compound & symmetry & case & theory & calculated band gap [eV] & experiment \\
\hline
RbICl & P-1 & (100) surface, 13.7 Å film & r2SCAN+D3(BJ)-ATM & 2.2 & - \\
Cs$_4$STe & R-3m, no. 166 & - & B3PW91 & 3.1 & - \\
AcFBrI & R3m & - & HSEsol & 4.5 & - \\
GeSiC & Cm, no. 8 & (010)-oriented surface, 9.9 Å thick film & BEEF-vdW & 0.0 & - \\
Ga$_4$La$_9$ & I4/m, no. 87 & (101)-oriented surface, 4.7 Å thick film & HSE06 & 0.0 & - \\
NbTe$_2$ & P-6m2, no. 187 & atomically thin sheet, layer number N = 1 & r2SCAN & 0.0 & bulk NbTe2 (C2/m): band gap = 0 eV (a metal, no gap) \\
Al$_2$Mg$_2$Se$_5$ & P-3m1, no. 164 & atomically thin sheet, N = 2 layers & HSE06+D3 & 2.2 & - \\
Zr2TiFe2Cu & I4/mmm & - & MS2 & 0.0 & - \\
BiLaO$_2$I$_2$ & P4mm, no. 99 & - & LDA & 1.4 & - \\
HfRhAs & Pnma & (001) surface, 11.3 Å film & HSE06 & 0.0 & - \\
InNiSc$_2$ & P4/mmm, no. 123 & - & MS0 & 0.0 & - \\
Zr3Pt2PdZn3 & P-62m & - & HSE06 & 0.0 & - \\
Ga$_3$NiBa & I4mm, no. 107 & - & HSE06 & 0.0 & - \\
HfGe & Fm-3m, no. 225 & (001)-oriented surface, 5.4 Å thick film & r2SCAN & 0.0 & bulk HfGe (Pnma): band gap = 0 eV (metallic, no gap) \\
Si$_2$AsNO & P2$_1$, no. 4 & - & HSE06 & 3.6 & - \\
Ni$_3$La$_3$Ge$_2$ & Cmcm, no. 63 & (110)-oriented surface, 7.8 Å thick film & optB88-vdW & 0.0 & - \\
SnHfSc & - & thin film exposing the (100) face, t$_{film}$ ≈ 8 Å, surface ∥ parent {110}_tet, Zr replacing the outermost Sc & HSE12 & 0.0 & - \\
wolframite-type TaGaO$_4$ & - & (010)-oriented surface, 16.7 Å thick film & PBEsol & 3.3 & bulk TaGaO4 (P2/c): band gap = 4.61 eV (powder, diffuse reflectance) \\
BiScS$_3$ & P2$_1$/m, no. 11 & (100)-oriented surface, 6.1 Å thick film & HSE06 & 2.2 & - \\
Mo$_2$WV$_2$ & R-3m, no. 166 & (10-11)-oriented surface, 7.2 Å thick film & HSE06 & 0.0 & - \\
InAuPd$_3$ & Cmcm, no. 63 & (100)-oriented surface, 9.2 Å thick film & HSE06 & 0.0 & - \\
MgTiCuIn & - & (110) film, about 11 Å thick, with Sn for the outermost In & HSEsol & 0.0 & - \\
HfCu$_2$BaSe$_4$ & I222, no. 23 & (010)-oriented surface, 11.5 Å thick film & HSE06 & 2.5 & - \\
CdMg$_5$S$_6$ & C2/m, no. 12 & (010)-oriented surface, 11.1 Å thick film & r2SCAN+rVV10+SOC & 2.0 & - \\